Computed values

Task: estimate the SCAN result for HfSiGe₂ (space group No. 115) (remark: doubtful: it includes the strain energy of another functional's geometry).
Answer: E_f 0.4 eV per atom

Task: estimate the LDA result for CrTaNb₄N₆ (space group No. 156) (remark: doubtful: it includes the strain energy of another functional's geometry).
Answer: E_f -1.4 eV per atom

Q: What does PET-MAD-S 1.6 (machine-learned potential) give for CdMg₄S₅ (space group No. 160)?
A: The E_f is -1.5 eV per atom.

Task: estimate the PBE result for PbSrTi2O6 (space group P4mm).
Answer: E_f -2.7 eV per atom

Task: estimate the PBE+D3(BJ) result for SnGeS₂Se₂ (space group No. 6).
Answer: E_f -0.3 eV per atom

Q: What does revTPSS give for Li2BiNbO6 (space group Fm-3m)?
A: The E_f is -1.6 eV per atom.

Task: estimate the PET-OMAD-S (machine-learned potential) result for A15 Mo₃Ge.
Answer: E_f -0.2 eV per atom
As measured, Mo3Ge (Pm-3n) has a formation enthalpy of -21 kJ/mol, or -0.0544 eV/atom.

Task: estimate the PBEsol result for MnCoNi6 (space group P4/mmm).
Answer: E_f 0.0 eV per atom

Q: What does MS2 give for Ba₂LaFeO₆ (space group No. 225) (remark: doubtful: it includes the strain energy of another functional's geometry)?
A: The E_f is -2.6 eV per atom.

Task: estimate the rSCAN result for Hg₅S₃SeTe (space group No. 44).
Answer: E_f -0.2 eV per atom

Task: estimate the PW91 result for La₄Ti₃O₁₂ (space group No. 148) (remark: doubtful: it includes the strain energy of another functional's geometry).
Answer: E_f -3.4 eV per atom

Q: What does PBE give for LaZn₅ (space group No. 191)?
A: The E_f is -0.3 eV per atom.
When it is measured, the formation enthalpy is -188 kJ/mol (give or take 0.039, at 298 K, by solution calorimetry in tin).

Task: estimate the PBEsol result for Ag₅CuSn₂ (space group No. 25) (remark: doubtful: it includes the strain energy of another functional's geometry).
Answer: E_f 0.0 eV per atom

Q: What does PBE+D3(BJ) give for TaNBr (space group No. 164)?
A: The E_f is -0.5 eV per atom.

Q: What does PBEsol give for NaTa₂O₅ (space group No. 65)?
A: The E_f is -2.7 eV per atom.

Q: What does LDA give for 21R-SiC (space group R3m)?
A: The E_f is -0.3 eV per atom.
Measurements on SiC (phase not stated) find a formation enthalpy of -0.338 eV/atom (298 K, marked uncertain).

Task: estimate the r2SCAN result for GaAlAsSb (space group P3m1).
Answer: E_f -0.4 eV per atom

Task: estimate the rVV10 result for PtS2 (space group P63/mmc).
Answer: E_f 0.1 eV per atom
When PtS2 (P-3m1) is measured, the formation enthalpy is -108.8 kJ/mol.

Task: estimate the PBE+D3(BJ) result for HfTiS₄ (space group No. 10).
Answer: E_f -1.5 eV per atom

Q: What does PBEsol give for Pd₂AuIn₂ (space group No. 156)?
A: The E_f is -0.4 eV per atom.

Q: What does PBE give for InBGe (space group No. 194)?
A: The E_f is 0.4 eV per atom.

Task: estimate the PBE result for ScBiAl₂O₆ (space group No. 146).
Answer: E_f -2.6 eV per atom

Q: What does BLYP give for Sc₄InN₅ (space group No. 166)?
A: The E_f is -1.7 eV per atom.

Q: What does PBE give for MnBi2SnO6 (space group Cm)?
A: The E_f is -1.3 eV per atom.